Simulation summary

Calculations on In3Ga3As4Sb2 (space group Cm, no. 8) with DFT-PBEsol yield a formation enthalpy of -0.17 eV per atom.
With DFT-PBE, we obtain for a freestanding sheet of ordered TiS1.5Se0.5 (remark: doubtful) a density of states N(E) averaged over approximately EF ± 0.2 eV of 0.158 states/eV per atom.
Calculations on 2H-tungsten(IV) selenide (space group P6_3/mmc, no. 194) with rev-vdW-DF2 yield an average volume per atom of 20.6 Å^3/atom. When it is measured, the volume is 20.15 Å³/atom (diffraction).
Calculations on Ti2IrCo2Al (space group Amm2, no. 38) ((100) in-plane biaxial strain of +0.75%) with DFT-PBEsol yield an average volume per atom of 13.2 Å^3/atom.